Computed values

formula, space group, system, experiment, method, remark, result
K2PbCl4, C2/m, on the lattice of Rb2PbCl4, -, DFT-PBEsol, -, average nearest-neighbor distance 2.986 Å; average nearest-neighbor distance at the 7-coordinate K site 3.304 Å
ε-In2S3, -, +0.5% uniaxial deformation along [11-20], unstrained In2S3 (R-3c): volume 21.83 Å³/atom (diffraction), DFT-PBEsol, -, cell volume per atom 22.0 Å³ per atom
silver gold mercury sulfide (AgAu3Hg4S4), No. 2, (100) plane strained biaxially by +1.5%, -, DFT-HSE06, -, a 6.527 Å; b lattice parameter 7.149 Å; cell length c 7.717 Å; ρ 8.449 g/cm3; average nearest-neighbor distance 2.361 Å; shortest Hg–X distance (X in the first shell) 2.425 Å
Ge1 S2 Sc2 Te2, No. 25, -, -, DFT-PBEsol, -, cell volume per atom 24.2 Å³ per atom
Ge2 Sb1 Sc1 Te5, No. 156, -, -, r2SCAN+rVV10, -, cell volume per atom 29.1 Å³ per atom
A15 V3Ir, -, -, -, DFT-PBEsol, -, density of states within about 0.2 eV of the Fermi energy 0.660 states/eV per atom
Ru-In-Pb compound Ru2In3Pb, No. 47, -, -, OFR2, -, calculated electronic band gap 0.00 eV
BeCd3SeTe3, Amm2, -, -, MACE-MPA-0+D3(BJ) (machine-learned potential), -, cell volume per atom 29.8 Å³ per atom
barium strontium scandium oxide (BaSr2Sc2O6), No. 139, -, -, evGW0@r2SCAN, -, calculated electronic band gap 3.39 eV
Br3 H2 I1 Sc2, No. 156, -, -, HSE06+D3, doubtful: two programs disagree under rev-vdW-DF2, direction-averaged hole mass m_h (harmonic mean) 1.015 m₀
Se, No. 15, -, Se (P3221): smallest direct gap 1.95 eV (at an unstated temperature), HSE06+D3(BJ), -, calculated min. direct gap 1.348 eV
Cr3FeCo4, I4/mmm, -1.5% biaxial strain in the (001) plane, -, PET-OMat-S (machine-learned potential), -, strain energy E_s 3.589 meV/atom; mean in-plane normal stress in the tension-positive convention -3.414 GPa